GW (G₀W₀@PBE) predicts that NaZnP (P4/nmm) (+3% uniaxial strain along [001]) has a calculated minimum direct energy gap of 1.585 eV.

rigid-ion Morse (force field) predicts that ZnGeO3 (R32) has a volume of 10 Å^3/atom.

PBE+D3(BJ) gives 1T-platinum(IV) selenide (+1.2% uniaxial strain along [1-100]) a lattice parameter a of 3.804 angstrom, a unit cell dimension c of 4.783 angstrom, a density of 9.858 g cm⁻³, an average nearest-neighbour interatomic distance of 2.527 angstrom, a shortest bond length from Se to its first coordination sphere of 2.527 angstrom and a maximum first-shell Se–neighbour separation r_max of 2.536 angstrom. Measurements on unstrained PtSe2 (1T, P-3m1) find a = 3.728, c = 5.081 Å. Measurements on unstrained PtSe2 (P-3m1) find a density of 9.53 g/cm³.

GGA-PBEsol gives a nanosheet of W2Se3Te (-1.5% uniaxial strain in its plane, at right angles to a shortest lattice vector) an E_strain of 2.850 meV per atom and a uniaxial stress as force per unit width (positive for tension) of -1.833 N/m.

PBE0@PBE predicts that monoclinic InGaO3 (Cm) has a calculated minimum direct energy gap of 3.325 eV. Measurements on InGaO3 (β-Ga2O3 type, C2/m) find a band gap of 3.3 eV (approximate).

rVV10 predicts that trigonal elemental selenium (+1% biaxial strain in the (0001) plane) has a wavenumber of the lowest-lying optical phonon at the Brillouin zone centre (negative if imaginary) of 111.1 1/cm.

GGA-PBE gives orthorhombic Cr3SnO8 (Pmmm) a density of 5.334 g cm⁻³, an average nearest-neighbour interatomic distance of 1.929 angstrom, a lattice parameter a of 3.007 angstrom, a cell length b of 6.452 angstrom, a unit cell dimension c of 6.461 angstrom and an average distance from the Sn site to its 6 nearest neighbors of 2.032 angstrom.

GW (G₀W₀@LDA) gives tetragonal ZrHfO4 (P-4m2) a calculated minimum direct energy gap of 6.263 eV.